DFT results

Q: What does DFT-r2SCAN give for Tl2HSeBr (space group P21/m) (remark: without LO-TO splitting)?
A: The highest zone-center phonon is 2342 cm-1.

Q: What does r2SCAN+D3(BJ)-ATM give for Ga6ScAlO12 (space group R-3)?
A: The formation energy is -2.40 eV/atom.

Q: What does DFT-HSE06 give for cubic AlN (space group F-43m) (-3% uniaxial strain along [110])?
A: The volume is 10.2 Å³/atom.
Experimentally, unstrained AlN (P63mc) has a volume of 10.43 Å³/atom (diffraction).

Task: estimate the DFT-r2SCAN result for WC-type NbN (+1.5% shear strain between [11-20] and [1-100]).
Answer: lowest optical phonon at the zone centre (negative if imaginary) 518.5 cm⁻¹

Task: estimate the DFT-PBEsol result for In2Ga3AlNP5 (space group Cm).
Answer: shear modulus (Hill average) 44.42 GPa, Young's modulus (Hill average) 113.4 GPa, highest zone-centre vibration of the computed cell 537.1 cm⁻¹, energy of mixing from In5AlNP5 and Ga5AlNP5 in the Cm structure -11.10 meV/atom, Poisson's ratio (Hill average) 0.276 and Vickers hardness (empirical estimate) 6.707 GPa

Q: What does PET-MAD-S 1.6+D3(BJ) (machine-learned potential) give for InTe (space group R3m) (-1.5% biaxial strain in the (0001) plane) (remark: without LO-TO splitting)?
A: The highest zone-center phonon is 212 cm-1.

Q: What does mBEEF give for Ba2Mg2P2O (space group I4/mmm)?
A: The formation energy is -1.58 eV/atom.

Q: What does DD-RSH-CAM give for HRhS2 (space group Pmn21)?
A: The calculated smallest direct gap is 1.764 eV.

Task: estimate the PET-OMat-S (machine-learned potential) result for Fe2Al3 (space group I4/mmm).
Answer: volume 12.4 Å³/atom

Task: estimate the DFT-PBEsol result for Pt8Ni2ZnHg (space group I4/mmm).
Answer: lowest optical phonon at the zone centre (negative if imaginary) 54.48 cm⁻¹

Task: estimate the DFT-PBEsol result for Bi2Te3 (space group R-3c) (remark: doubtful).
Answer: static dielectric constant 75.0
In the lab, Bi2Te3 (R-3m) shows a static permittivity of 290 (single crystal, in the basal plane, 15 K, far-infrared reflectivity).

Task: estimate the SOGGA11-X result for Hg2STe (space group P-4m2) (+3% biaxial strain in the (001) plane).
Answer: volume 32.0 Å³/atom

Task: estimate the DFT-PBEsol result for RuPdAlGa (space group Pmmm).
Answer: Poisson's ratio (Hill average) 0.311, longitudinal speed of sound in a polycrystal 5.834 km/s, transverse speed of sound in a polycrystal 3.056 km/s and elastic Debye temperature 426.9 K

Task: estimate the mBJ result for MgHgTeSe (space group Cm).
Answer: calculated smallest direct gap 1.321 eV

Q: What does DFT-r2SCAN give for PbAlBHfSe6 (space group R3)?
A: The electron effective mass is 0.37 m_e.

Q: What does PET-OMat-S (machine-learned potential) give for Zr2PdSi2 (space group Immm) (remark: without LO-TO splitting)?
A: The highest zone-center phonon is 414 cm-1.

Q: What does r2SCAN+D3(BJ)-ATM give for LiLa2AgO2Se2 (space group P-4m2)?
A: The hole mass (harmonic mean over directions) is 0.582 m_e.

Q: What does vdW-DF2 give for YHTeSe (space group Pm)?
A: The formation energy is -0.99 eV/atom.

Q: What does DFT-r2SCAN give for Tl2Ga3P3S3 (space group Pm)?
A: The lowest optical phonon at the zone centre (negative if imaginary) is 28.39 cm⁻¹.

Q: What does r2SCAN+SOC give for Pd2Ge (space group P4/nmm)?
A: The formation energy is -0.48 eV/atom.

Q: What does HSE03 give for Cr3MnSn2 (space group P4mm)?
A: The density of states within about 0.2 eV of the Fermi level is 0.696 states/eV per atom, the shear modulus (Hill average) is 89.48 GPa, the Young's modulus (Hill average) is 232.7 GPa, the elastic constant C11 is 338.3 GPa, the elastic constant C12 is 103.7 GPa and the elastic constant C13 is 139.0 GPa.

Q: What does r2SCAN+D3(BJ) give for SrSn2Ge2 (space group P-3m1)?
A: The density of states within about 0.2 eV of the Fermi level is 0.227 states/eV per atom.

Q: What does DFT-PBEsol give for L12 AuCu3 (space group Pm-3m) (remark: without LO-TO splitting)?
A: The highest zone-center phonon is 223 cm-1.

Task: estimate the DFT-PBEsol result for YCuGa5 (space group P4/mmm).
Answer: volume 17.5 Å³/atom

Q: What does DFT-HSE06 give for CoMn (space group R-3m)?
A: The volume is 10.0 Å³/atom.

Task: estimate the PET-OMat-S (machine-learned potential) result for Au3Cu2In (space group P-6m2) (remark: without LO-TO splitting).
Answer: highest zone-center phonon 208 cm-1

Task: estimate the DFT-r2SCAN result for Sr2Zn2Sb2O (space group P63/mmc).
Answer: lowest optical phonon at the zone centre (negative if imaginary) 39.49 cm⁻¹, mean lattice thermal conductivity at 300 K 3.725 W/(m K), lattice thermal conductivity across the c axis at 300 K 4.069 W/(m K), lattice thermal conductivity along the c axis at 300 K 3.037 W/(m K) and mean lattice thermal conductivity at 300 K with a single isotope of each element 3.764 W/(m K)

Q: What does DFT-HSE06 give for SrMg2Si2 (space group I4/mmm) (on the lattice of BaMg2Si2)?
A: The calculated band gap is 0.00 eV.

Task: estimate the r2SCAN+D4 result for Ba3SrAg4Se6 (space group Cm) (-0.5% biaxial strain in the (100) plane).
Answer: calculated band gap 1.53 eV

Q: What does HISS give for CaZnGa2Al (space group I-4m2)?
A: The elastic constant C33 is 171.9 GPa, the elastic constant C44 is 61.60 GPa, the Poisson's ratio (Hill average) is 0.166, the longitudinal speed of sound in a polycrystal is 5.523 km/s, the transverse speed of sound in a polycrystal is 3.496 km/s and the elastic Debye temperature is 426.7 K.

Q: What does DFT-PBEsol give for AgPdP (space group F-43m)?
A: The lowest optical phonon at the zone centre (negative if imaginary) is 131.5 cm⁻¹, the electron-phonon coupling constant λ is 0.604 and the electrons' mean free path at 300 K is 4.569 nm.

Task: estimate the DFT-r2SCAN result for Ag4Cl3Br (space group I-42m) (+1.5% uniaxial strain along [001]).
Answer: volume 27.7 Å³/atom